Simulation summary

Calculations on Ga2SeTe (P3m1) (at a pressure of 4 GPa) with PBE+D3(BJ) yield a computed minimum direct energy gap of 0.383 eV. In the lab, GaTe0.5Se0.5 (alloy, monoclinic, C2/m) shows a band gap of 1.8 eV (nanostructure, photoluminescence). With GW (G0W0 from PBE), we obtain for rock-salt PbSe (Fm-3m) a computed minimum direct energy gap of 0.499 eV. In the lab, it shows a smallest direct gap of 0.29 eV (rocksalt, 300 K). With r2SCAN, we obtain for Se (P3121) (remark: doubtful: it relaxed to a cell whose proportions differ from the given one's by over 8%) a computed minimum direct energy gap of 1.502 eV. When it is measured, the smallest direct gap is 1.95 eV (at an unstated temperature). Calculations on the zinc cadmium scandium oxide ZnCdSc4O8 (F-43m) with PBEsol yield a computed minimum direct energy gap of 3.034 eV. Calculations on Al4Sb3P (P-43m) with HSE06@PBE yield a computed minimum direct energy gap of 1.540 eV. With PBEsol, we obtain for I2K2Na2O (I4/mmm) (at a pressure of 4 GPa) a computed minimum direct energy gap of 1.522 eV. Calculations on the magnesium chloride MgCl2 (P63/mmc) with PBEsol yield a computed minimum direct energy gap of 3.839 eV. In experiments on MgCl2 (R-3m), the band gap is 9.2 eV. With r2SCAN, we obtain for As2CO5 (Imm2) (on the lattice of Sb2CO5) (remark: doubtful: the gap is so narrow that the bands may be crossed or inverted) a computed minimum direct energy gap of 0.130 eV. With PBE, we obtain for the sodium lithium sulfide Na5LiS6 (Amm2) (+1.6% (010) biaxial strain) a computed minimum direct energy gap of 1.621 eV. Calculations on the indium gallium oxide InGaO3 (R3c) (under +5.4% shear between [1-100] and [11-20]) with LDA yield a computed minimum direct energy gap of 1.657 eV. Experimentally, unstrained InGaO3 (β-Ga2O3 type, C2/m) has a band gap of 3.3 eV (approximate). With PBE+D3(BJ), we obtain for Ga4STe3 (P3m1) (-2% (0001) biaxial strain) a computed minimum direct energy gap of 0.565 eV. With r2SCAN, we obtain for rutile MgF2 (P42/mnm) (at 7.5 GPa) a computed minimum direct energy gap of 8.541 eV. As measured, MgF2 (P42/mnm) at ambient pressure has a band gap of 12.4 eV (reflectance). With HSE06, we obtain for YSc4N5 (I4/m) a computed minimum direct energy gap of 1.602 eV. With PBEsol, we obtain for Na3Cl2Br (I4/mmm) (+2% biaxial strain in the (110) plane) a computed minimum direct energy gap of 4.445 eV. With SCAN, we obtain for low quartz (O2Si) (-1.6% (0001) biaxial strain) a computed minimum direct energy gap of 7.081 eV. In experiments on unstrained O2Si (P42/mnm), the optical gap is 8.75 eV (single crystal, 290 K, optical absorption threshold). Calculations on ZnTiO3 (Imma) with PBEsol+U yield a computed minimum direct energy gap of 2.532 eV. In experiments on ZnTiO3 (R-3), the band gap is 3.1 eV. Calculations on a 2D sheet of SeTe2Y2 with HSE06 yield a computed minimum direct energy gap of 2.168 eV. With HSE06, we obtain for the scandium gallium nitride ScGaN2 (P3m1) (using the ScInN2 cell parameters) a computed minimum direct energy gap of 2.468 eV. Calculations on NaAlH4 (I41/a) with HSE06 yield a computed minimum direct energy gap of 5.886 eV. Calculations on the gallium aluminum arsenide Ga3AlAs4 (P3m1) with LDA yield a computed minimum direct energy gap of 0.636 eV. In experiments on Ga0.75Al0.25As (alloy, F-43m), the band gap is 1.81 eV (film, 300 K, direct, reflectivity). With PBE0@PBE, we obtain for GeF2 (Pnma) a computed minimum direct energy gap of 6.312 eV. With PBE, we obtain for Al4AsP3 (P-43m) (+0.75% (111) biaxial strain) a computed minimum direct energy gap of 1.271 eV. With TASK, we obtain for half-Heusler NiSnZr (F-43m) (+2% (001) biaxial strain) a computed minimum direct energy gap of 1.312 eV. Measurements on unstrained NiSnZr (half-Heusler, F-43m) find a smallest direct gap of 1.0 eV (single crystal, optical reflectivity with Kramers-Kronig analysis). Calculations on zinc-blende GaN (+3% (110) biaxial strain) with HSE06@PBE yield a computed minimum direct energy gap of 2.449 eV. Experiment gives unstrained GaN (zincblende, F-43m) a band gap of 3.3 eV (0 K, direct).